{"compound": "Hf4CuP", "space_group": "P4/mcc", "method": "HSE12s", "density of states within about 0.4 eV of the Fermi energy [states/eV per atom]": 0.679}
{"compound": "Cu₂SnTe₃", "space_group": "Imm2", "method": "r²SCAN", "length of lattice vector a [Å]": 4.362, "b [Å]": 12.98, "cell length c [Å]": 6.081, "density [g/cm^3]": 6.061, "average nearest-neighbor distance ⟨dNN⟩ [Å]": 2.610, "shortest interatomic distance d_min [Å]": 2.571, "observed": "a = 4.274, b = 12.833 Å (powder XRD, on the paper's own axes); Cu2SnTe3 (cubic, F-43m): density = 6.29 g/cm³ (X-ray density from lattice parameters)"}
{"compound": "TiV2Ru", "space_group": "F-43m", "system": "neutral Ti vacancy, 32-atom cell", "method": "MGGAC", "density of states within about 0.4 eV of the Fermi energy [states/eV per atom]": 1.182}
{"compound": "Ti₂WMoTe₈", "space_group": "Pmm2", "system": "tantalum incorporated on the molybdenum sublattice, sublattice concentration 1/4", "method": "HSE06", "density of states within about 0.4 eV of the Fermi energy [states/eV per atom]": 0.398}
{"compound": "Hf₈Al", "space_group": "I4/mmm", "system": "(100) face, 9.4 Å thin film", "method": "PBEsol", "specific surface energy [J/m^2]": 2.1}
{"compound": "Mn₂SnF₆", "space_group": "P3̄1m", "system": "(112̄0) face, 11.1 Å thin film", "method": "r²SCAN", "electron affinity (EA) [eV]": 2.3}
{"compound": "Lu₃TlC", "space_group": "Pm3̄m", "method": "PBEsol", "density of states within about 0.4 eV of the Fermi energy [states/eV per atom]": 0.259}
{"compound": "gamma-molybdenum monocarbide", "space_group": "P6̄m2", "system": "germanium incorporated on the molybdenum sublattice, sublattice concentration 1/18", "method": "r²SCAN+SOC", "substitutional energy [eV]": 5.2}